Calculations on AgPbBr3 (Pm) (+1.2% biaxial strain in the (001) plane) with r2SCAN+rVV10 yield a cell volume per atom of 35.1 Å³ per atom.
With r2SCAN+D3(BJ), we obtain for HgMg4STe4 (R3m) a cell volume per atom of 31.2 Å³ per atom.
Calculations on RuGe (R-3m) with AM05 yield a cell volume per atom of 15.7 Å³ per atom.
Calculations on CoAu5 (Cmmm) with r2SCAN-L (remark: not the ground state) yield a cell volume per atom of 17.2 Å³ per atom.
Calculations on SiGeC2 (P-4m2) with LDA yield a cell volume per atom of 10.9 Å³ per atom.
Calculations on CuAl (Pm-3m) with PET-OMat-S (machine-learned potential) yield a cell volume per atom of 13.2 Å³ per atom. Experiment gives CuAl (C2/m) a volume of 14.03 Å³/atom (diffraction).
Calculations on La2PdSi3 (Pmm2) (+3% biaxial strain in the (001) plane) with PBEsol yield a cell volume per atom of 22.1 Å³ per atom.
Calculations on SrCaBi4O8 (Cm) with r2SCAN+D4 yield a cell volume per atom of 17.6 Å³ per atom.
Calculations on LaNiO3 (R-3c) with PBEsol (remark: doubtful) yield a cell volume per atom of 10.9 Å³ per atom. Experimentally, LaNiO3 (R-3c) has a volume of 11.25 Å³/atom (diffraction).
With r2SCAN, we obtain for Ir5Pt (Cmmm) a cell volume per atom of 14.4 Å³ per atom.
Calculations on NbVW2 (F-43m) with SOGGA yield a cell volume per atom of 15.3 Å³ per atom.
With PET-OMAD-S (machine-learned potential), we obtain for tungsten dinitride (P-6m2) (-1.2% biaxial strain in the (10-10) plane) a cell volume per atom of 9.3 Å³ per atom. Measurements on unstrained WN2 (R-3m) find a volume of 13.18 Å³/atom (diffraction).
Calculations on Ga5PAs3Sb (R3m) with HSE06 yield a cell volume per atom of 23.6 Å³ per atom.
With r2SCAN+rVV10+SOC, we obtain for SnPbSi2Te6 (P312) a cell volume per atom of 32.6 Å³ per atom.
Calculations on Cs2AlGaF8 (I4/mmm) with PBEsol yield a cell volume per atom of 15.6 Å³ per atom.
Calculations on Ca2PtAuN (P4/mmm) with HSE06 yield a cell volume per atom of 19.4 Å³ per atom.